As2 Ba1 Mg1 Sr1 (Cmc2_1) / GGA-PBEsol / average volume per atom 29.6 Å³ per atom
Ba2 Lu1 O6 P1 (Fm-3m), under biaxial strain of +0.8% in the (001) plane / PET-MAD-S 1.6 (machine-learned potential) / average volume per atom 12.7 Å³ per atom
Ge2 Si2 Ta1 W1 (Cmmm) / WC / average volume per atom 14.7 Å³ per atom
Ag2 Ge1 Hg1 S3 Te1 (Cm), under biaxial strain of +1.5% in the (001) plane / r²SCAN / average volume per atom 25.2 Å³ per atom
Bi2 Na1 O6 Sc1 (R3), under biaxial strain of -3% in the (0001) plane / r²SCAN / average volume per atom 13.7 Å³ per atom
Ag1 O4 V1 Zn1 (I-4) / PET-OMAD-S (machine-learned potential) / average volume per atom 14.9 Å³ per atom
GdAgO (P4/nmm) / HSE / average volume per atom 19.4 Å³ per atom
C1 Si2 Sr1 W2 (P4/mmm) / GGA-PBEsol / average volume per atom 16.2 Å³ per atom
Cs1 Mn1 Se2 (I-4m2) / BEEF-vdW / average volume per atom 32.0 Å³ per atom
Ac1 Lu1 S3 (Cmcm) / PET-MAD-S 1.6 (machine-learned potential) / average volume per atom 24.9 Å³ per atom
Al3 As1 P2 (P3m1), at 3 GPa / r²SCAN / average volume per atom 20.6 Å³ per atom
YScAl2N4 (R3m), -0.8% biaxial strain in the (10-10) plane / GGA-PBEsol / average volume per atom 10.4 Å³ per atom
As1 Ge1 Nb1 (P4/nmm) / MS0 / average volume per atom 16.6 Å³ per atom
B4 Sc1 Ti1 (P6/mmm) / OFR2 / average volume per atom 9.2 Å³ per atom
C1 Ge2 Si1 (Pmm2) / GGA-PBEsol (remark: doubtful: the k-mesh, or the interpolation on it, may be too coarse) / average volume per atom 15.8 Å³ per atom
Be4 Cd1 Te5 (I-4m2) / GGA-PBEsol / average volume per atom 24.2 Å³ per atom
TiTaSi2 (P2/m) / PET-OMat-S (machine-learned potential) / average volume per atom 15.6 Å³ per atom
Al1 K1 O2 (Pna2_1) / optPBE-vdW / average volume per atom 14.9 Å³ per atom; vs experimental value: Al1 K1 O2 (Pbca): volume 14.35 Å³/atom (diffraction)
beta-ZrSi (Cmcm), +1.2% [010] uniaxial strain / PET-OMat-S (machine-learned potential) / average volume per atom 17.8 Å³ per atom; vs experimental value: unstrained ZrSi (Cmcm): volume 17.49 Å³/atom (diffraction)
Au1 La1 O2 (P6_3/mmc) / HSE / average volume per atom 16.0 Å³ per atom
In5 N1 P4 (R3m) / r2SCAN+SOC / average volume per atom 23.6 Å³ per atom
KNaLiVTe4 (I-4) / LDA / average volume per atom 31.1 Å³ per atom
LaCu2InO4 (P-3m1) / SevenNet-0 (machine-learned potential) / average volume per atom 16.5 Å³ per atom
TiNbMoCu (F-43m), +0.5% biaxial strain in the (001) plane / AM05 / average volume per atom 15.2 Å³ per atom
Cu2 La1 Mg1 P2 (P-3m1) / r²SCAN / average volume per atom 17.5 Å³ per atom
post-perovskite CaSnO3 / PET-OMat-S+D3(BJ) (machine-learned potential) / average volume per atom 12.4 Å³ per atom; vs experimental value: CaSnO3 (Pm-3m): volume 10.97 Å³/atom (diffraction)
Cu2 Mg1 Si2 Y1 (P-3m1) / r²SCAN / average volume per atom 16.4 Å³ per atom
MgNi2AuN (P4/mmm) / optPBE-vdW / average volume per atom 12.5 Å³ per atom
Si4C3Ge (I-42m), +0.5% uniaxial strain along [110] / HSE / average volume per atom 12.5 Å³ per atom
Au1 Cd1 Cu1 Ge1 S3 Te1 (P1), at 4 GPa / MACE-MPA-0 (machine-learned potential) / average volume per atom 22.2 Å³ per atom
Ge1 Si5 (I-4m2) / Tersoff (force field) / average volume per atom 20.4 Å³ per atom
TaTi2Mo3Al2 (C2) / HSE / average volume per atom 15.7 Å³ per atom